Computed values

[HSE06] TiZn2Al5 (C2/m), +1% biaxial strain in the (010) plane: V/N = 16.3 Å³/atom
[SevenNet-l3i5 (machine-learned potential)] rhombohedral antimony telluride (R-3c, no. 167), -1% uniaxial strain along [1-100]: V/N = 41.0 Å³/atom; vs experiment: unstrained Sb2Te3 (R-3m): volume 31.97 Å³/atom (302 K, diffraction)
[r²SCAN] GdPdSn2 (P4/nmm): average DOS within approximately ±0.2 eV of the Fermi level = 0.528 states/eV per atom, spin polarization around the Fermi energy = -10.21 %, maximum spin magnetic moment on a single atom = 6.843 μ_B
[GGA-PBEsol] Co3Ag4Cu (P2/m), +1.5% biaxial strain in the (001) plane, other dimensions held: average nearest-neighbor distance = 2.582 Å, minimum first-shell coordination distance d_min of Co = 2.461 Å, distance from cobalt to the furthest atom in its first coordination sphere = 2.857 Å
[r²SCAN] orthorhombic Hf5C4O (Immm, no. 71) (remark: doubtful: two programs disagree under PBEsol): unit cell dimension c = 16.43 Å
[GGA-PBEsol] tetragonal ReLaRb2N4 (I-4, no. 82), on the lattice of K2LaReN4: theoretical minimum direct energy gap = 2.071 eV
[HSE06] rhombohedral W2NiLa2Sr2O12 (R-3m, no. 166), at 20 GPa: theoretical band-gap energy = 3.68 eV
[SevenNet-0 (machine-learned potential)] rhombohedral niobium gallium carbide (R-3m, no. 166): arithmetic mean of the Voigt and Reuss shear moduli = 47.66 GPa, isotropic Young's modulus in the Voigt–Reuss–Hill (VRH) scheme = 129.9 GPa, elastic stiffness constant C11 = 212.7 GPa, elastic stiffness constant C12 = 113.5 GPa, elastic stiffness constant C13 = 133.6 GPa, elastic stiffness constant C33 = 240.0 GPa
[GGA-PBEsol] orthorhombic BiEu2Sb2 (Immm, no. 71), +1% uniaxial strain along [010]: V/N = 29.8 Å³/atom
[EAM (force field)] rhombohedral Pd6Ta7 (R-3m, no. 166): elastic stiffness constant C44 = 26.83 GPa, VRH Poisson's ratio = 0.400, polycrystalline longitudinal sound velocity = 4.219 km/s, transverse sound velocity vt of the polycrystalline aggregate = 1.722 km/s, Debye temperature (elastic) = 223.8 K
[MS2] orthorhombic Pd3Au (Cmmm, no. 65), at 6 GPa: theoretical band-gap energy = 0.00 eV
[r²SCAN] ReWSeS3, 2D sheet, -2% uniaxial strain along a shortest lattice vector: average DOS within approximately ±0.2 eV of the Fermi level = 0.445 states/eV per atom, energy relative to the unstrained structure = 3.529 meV/atom, uniaxial membrane stress (negative in compression) = -1.949 N/m
[PBE0@PBE] trigonal AlB5N6 (P3m1, no. 156), -3.6% biaxial strain in the (10-10) plane: theoretical minimum direct energy gap = 7.078 eV
[PBEsol+SOC] BeMn2Se2Te (P3m1) (remark: not the ground state): maximum spin magnetic moment on a single atom = 4.308 μ_B, maximum absolute local orbital moment = 0.013 μ_B
[r2SCAN+D3(BJ)] ScBiH2ClI3 (P3m1), on the lattice of YScH2ClI3: theoretical minimum direct energy gap = 1.460 eV
[PET-OMAD-S (machine-learned potential)] monoclinic VSn3N (C2/m, no. 12) (remark: doubtful: the cells may differ in a second way, such as a distortion that only some of them made, so their differences needn't come from the stated change): formation energy = -0.05 eV per atom